Formula, Symmetry, Case, Functional, Remark, Result, observed
AlCGaO, #160, external pressure of 5 GPa, PBE, -, volume 11.9 Å³/atom, -
Ca2Ge, #62, -1.5% equibiaxial strain in (001), HSE06@PBE, -, calculated band gap 0.79 eV, -
hexagonal BaO3Ti, #194, uniaxially strained by -2% along [1-100], PBE, -, mean transverse strain 0.486 %, -
Cl12Cs4HfTi, #166, -, PBEsol, -, volume 30.1 Å³/atom, -
La2Na2O10Si3, #139, -1.6% equibiaxial strain in (001), PET-OMAD-S (machine-learned potential), -, "energy relative to the unstrained cell 2.195 meV/atom; mean in-plane stress, positive in tension -2.308 GPa", -
AlBGaP3, #20, "[010], [001] shear strain component = +4.5%", PBEsol, -, mean electron mass 0.34 m_e, -
Al2Se3, #146, +0.75% equibiaxial strain in (0001), PBE0@PBE, -, calculated band gap 2.60 eV, "unstrained Al2Se3 (wurtzite, P63mc): band gap 3.1 eV (298 K)"
wurtzite OZn, #186, +1% axial strain along [11-20] at fixed cross-section, PBEsol, -, mean distance to the nearest neighbour 1.980 Å; shortest distance from O to its first shell of neighbours 1.980 Å; longest distance from O to its first shell of neighbours 1.987 Å, -
zinc-blende GaAs, F-43m, -, r2SCAN, -, lattice constant a 5.668 Å; density 5.277 g/cm³; mean distance to the nearest neighbour 2.454 Å; shortest distance from Ga to another atom 2.454 Å, "a = 5.653 Å (zincblende, 300 K), density 5.32 g/cm³ (zincblende, 300 K)"
GeZrO4, R-3m, -, PBEsol, -, density 6.284 g/cm³; mean distance to the nearest neighbour 2.114 Å; lattice constant a 3.430 Å; lattice constant c 17.73 Å; mean distance from the Ge site to its 8 nearest neighbours 2.102 Å, -
SnSi5C6, Cm, -3% biaxial strain in the (001) plane, SevenNet-l3i5 (machine-learned potential), -, "energy relative to the unstrained cell 32.27 meV/atom; mean in-plane stress, positive in tension -15.97 GPa", -
body-centered cubic Nb, -, -, r2SCAN, -, density of states within about 0.2 eV of the Fermi level 1.472 states/eV per atom; mean Fermi velocity 5.794 10⁵ m/s, -
Li3AsTe4, I-42m, on the lattice of Li3PTe4, PBE, -, mean distance to the nearest neighbour 2.660 Å; mean distance from the As site to its 4 nearest neighbours 2.609 Å, -
TeMoO6, P21/m, -, PBE, doubtful, density of states within about 0.4 eV of the Fermi level 0.208 states/eV per atom, -
delta-NNb, -, -, LDA (VWN), doubtful, mean Fermi velocity 8.471 10⁵ m/s, -
CoNi4Cu5, P-6m2, -1.5% biaxial strain in the (0001) plane, PBEsol, -, lattice constant a 2.429 Å; lattice constant c 20.74 Å; density 9.583 g/cm³; mean distance to the nearest neighbour 2.429 Å; shortest distance from Cu to its first shell of neighbours 2.429 Å; longest distance from Cu to its first shell of neighbours 2.523 Å, -
SiGe, P3m1, -, PBE, -, lattice constant a 3.962 Å; lattice constant c 9.710 Å; density 3.802 g/cm³; mean distance to the nearest neighbour 2.417 Å, -
ZrSiO4, Pmc21, -, RPBE, -, volume 15.4 Å³/atom, ZrSiO4 (I41/amd): volume 10.94 Å³/atom (diffraction)
O25P6Si5, #148, "+3.6% equibiaxial strain in (0001), other strain components zero", PBEsol, -, calculated band gap 4.81 eV, -
Sc7Hf4Co4, Fm-3m, -, PBE, -, energy of formation -0.12 eV/atom, -
O2Ti, #180, "[1-100], [11-20] shear strain component = +3%", GFN1-xTB (tight binding), -, calculated band gap 3.13 eV, O2Ti (TiO2(B)): band gap 3.0 eV (n-type)
CoOPdSe, #160, -, PBE, -, volume 14.6 Å³/atom, -
fcc Li, -, -, MEAM (force field), -, volume 21.3 Å³/atom, volume 21.35 Å³/atom (diffraction)
GeBi2Se2Te2, R3m, -, rVV10, -, volume 31.3 Å³/atom, -
AuBa2SbTe4, #47, -, r2SCAN, -, calculated band gap 0.00 eV, -
Ge2NbV2, #127, -, PBE, -, net moment 0.00 μB/atom, -
LiO8, #12, -1% equibiaxial strain in (001), rev-vdW-DF2, -, volume 10.2 Å³/atom, -
alpha-N3Na, -, external pressure of 6 GPa, PBEsol, doubtful, hole mass (harmonic mean over directions) 2.294 m_e, -
zinc-blende InSb, F-43m, -, PBEsol, -, volume 34.3 Å³/atom, volume 34.12 Å³/atom (diffraction)
rocksalt CsF, #225, -, PBEsol, -, volume 26.4 Å³/atom, volume 27.11 Å³/atom (diffraction)
CaCuO2, #67, keeping the CaAgO2 lattice, PBEsol, -, density of states within about 0.4 eV of the Fermi level 0.300 states/eV per atom, -
ClLi, #216, -, WC, doubtful: it includes the strain energy of another functional's geometry, energy relative to the rocksalt structure 22.85 meV/atom, -